First-principles data

When a 2D sheet of TiSeTe is calculated with DFT-PBE (remark: doubtful), the E$_{vac}$ − E$_{VBM}$ is 5.15 eV.

When La$_3$LuO$_6$ in Pm, no. 6 (+1.8% shear strain between [001] and [010]) is calculated with PET-OMat-S (machine-learned potential), the energy difference ΔE with respect to the unstrained lattice is 0.706 meV/atom and the shear stress σ$_s$ is 0.786 GPa.

When ordered Sc$_{0.5}$In$_{0.5}$N in P4/mmm, no. 123 is calculated with DFT (LDA), the bulk modulus B is 210 GPa.

We ran MACE-MPA-0 (machine-learned potential) on ThAu in Cmcm (+1% biaxial strain in the (001) plane) and found that its average volume per atom is 26.6 Å³/atom.

When a 2D sheet of ordered MoS$_{0.5}$Se$_{1.5}$ (+3% uniaxial strain along a shortest lattice vector) is calculated with LAK (remark: doubtful), the E$_{vac}$ − E$_{VBM}$ is 5.48 eV.

When Ba$_2$YTaF$_{12}$ in C222, no. 21 (-1% uniaxial strain along [010]) is calculated with HSE06@PBE, the computed E$_g$ is 7.37 eV.

When In$_2$GaP$_3$ in P3m1, no. 156 (on the lattice of In2GaAs3) is calculated with DFT-PBEsol, the bulk modulus B is 41 GPa.

We ran DFT-PBE on ordered Zr$_{0.6}$Ti$_{0.4}$N in C2/m, no. 12 (-1.5% biaxial strain in the (100) plane) and found that its average volume per atom is 11.0 Å³/atom.

We ran PET-OMat-S (machine-learned potential) on ordered Ga$_{0.5}$In$_{0.5}$As$_{0.5}$Sb$_{0.5}$ in Pmm2, no. 25 and found that its heat of formation is -0.17 eV/atom.

When ordered CdS$_{0.5}$Se$_{0.5}$ in P3m1, no. 156 is calculated with PW91, the average volume per atom is 27.4 Å³/atom.

We ran r2SCAN+D3(BJ) on rorisite (CaFCl) in P4/nmm, no. 129 and found that its low-frequency dielectric constant is 9.3.

We ran DFT (LDA) on normal spinel Mg2SnO4 in Fd-3m and found that its average volume per atom is 10.9 Å³/atom.

We ran DFT (LDA) on RbKS$_3$ in Cmc2$_1$, no. 36 (-1.5% uniaxial strain along [001]) and found that its average volume per atom is 25.4 Å³/atom.

We ran MACE-MPA-0 (machine-learned potential) on InSn in Cmme, no. 67 (at 1.5 GPa) (remark: doubtful: it relaxed to a cell whose proportions differ from the given one's by over 8%) and found that its average volume per atom is 26.6 Å³/atom.

We ran DFT-PBEsol on CdAlInTe4 in I-4 (at 2 GPa) and found that its volume strain ε$_V$ is -5.667 %.

We ran DFT (r2SCAN) on ZrGeSi2O8 in P3m1 and found that its length of lattice vector a is 5.469 Å, its c-axis length is 9.582 Å, its ρ is 2.328 g/cc and its average nearest-neighbour interatomic distance is 1.673 Å.

When HgSiSb$_2$ in R3m, no. 160 (at 4.5 GPa) is calculated with DFT (LDA), the electronic density of states near the Fermi level (within about 0.2 eV) is 0.388 states/eV per atom.

We ran SevenNet-l3i5 (machine-learned potential) on ordered In$_{0.5}$Ga$_{0.5}$AlSe$_3$ in R3, no. 146 (remark: without LO-TO splitting) and found that its ω$_{max}$(Γ) is 269 1/cm.

We ran MACE-MPA-0 (machine-learned potential) on hcp cobalt and found that its average volume per atom is 10.9 Å³/atom. In the lab, it shows a volume of 11.07 Å³/atom (diffraction).

When K$_5$LiS$_3$ in P$\bar{6}$2m, no. 189 is calculated with DFT (r2SCAN), the heat of formation is -1.17 eV/atom.

We ran DFT-PBEsol on TiNb$_2$CN$_2$ in P$\bar{3}$m1, no. 164 and found that its average volume per atom is 10.3 Å³/atom.

When BaAl$_2$ZrO$_6$ in P4/mmm, no. 123 is calculated with DFT-PBEsol, the bulk modulus B is 201 GPa.

When ordered GeS$_{0.25}$Se$_{0.25}$Te$_{0.5}$ in Pm, no. 6 is calculated with rev-vdW-DF2, the hole effective mass (harmonic mean over directions) is 0.197 mₑ.

We ran DFT-PBEsol on ordered YSc$_{0.5}$In$_{0.5}$N$_2$ in R3m, no. 160 and found that its Debye temperature from elastic wave velocities is 583.9 K.

We ran EAM (force field) on TaMo in Cmmm, no. 65 (+1.5% biaxial strain in the (100) plane) (remark: without LO-TO splitting) and found that its ω$_{max}$(Γ) is 216 1/cm.

We ran DFT-PBEsol on ordered Ga$_{0.75}$Al$_{0.25}$P in P3m1, no. 156 (-1% uniaxial strain along [0001]) and found that its low-frequency dielectric constant is 11.9.

When WSSe in P-3m1 (+1.5% shear strain between [1-100] and [11-20]) is calculated with PBE0@PBE, the computed E$_g$ is 1.80 eV. In the lab, WSSe (P3m1) shows an optical gap of 1.84 eV (film, 1 layer, photoluminescence band centre).

We ran DFT (r2SCAN) on Sr$_2$PbZrO$_6$ in Fm$\bar{3}$m, no. 225 (at 2.5 GPa) and found that its length of lattice vector a is 8.331 Å, its ρ is 6.544 g/cc, its average nearest-neighbour interatomic distance is 2.237 Å, its minimum first-shell distance around Pb is 2.114 Å, its longest Pb–X distance (X = first-shell neighbor) is 2.114 Å and its volume strain ε$_V$ is -1.599 %.

We ran revPBE on calcium fluoride in Fm$\bar{3}$m, no. 225 (+2.25% shear strain between [001] and [110]) and found that its lowest optical phonon frequency at Γ (imaginary shown as negative) is 194.2 1/cm, its ⟨ε$_∞$⟩ is 2.221 and its directionally averaged long-wavelength refractive index is 1.490. Measurements on unstrained CaF2 (Fm-3m) find an electronic permittivity of 2.05 and a refractive index of 1.43 (mean index).

When a sheet of Sn3V2O8 (+1.2% biaxial strain in its plane) is calculated with DFT-PBEsol, the E$_{vac}$ − E$_{VBM}$ is 5.69 eV.

When LiRu$_3$S$_6$ in P$\bar{3}$m1, no. 164 is calculated with DFT (LDA) (remark: doubtful: it includes the strain energy of another functional's geometry), the heat of formation is -0.63 eV/atom.

When ordered MgTe$_{0.25}$Se$_{0.75}$ in P$\bar{4}$3m, no. 215 is calculated with HSE06@PBE, the computed E$_g$ is 2.95 eV.